First-principles data

DFT (LDA) run on wurtzite ZnTe(11-20) surface (P63mc, #186), slab thickness = 6.5 Å finished: calculated minimum vertical band gap = 2.072 eV [experimental value: ZnTe (P63mc): optical gap = 3.13 eV (nanostructure, 1.5 nm, (11-20) face, UV-Vis absorption)]
DFT-r2SCAN run on CoAl2(001) surface (I4/mmm, #139), slab thickness = 4.1 Å finished: specific surface energy = 1.69 J/m^2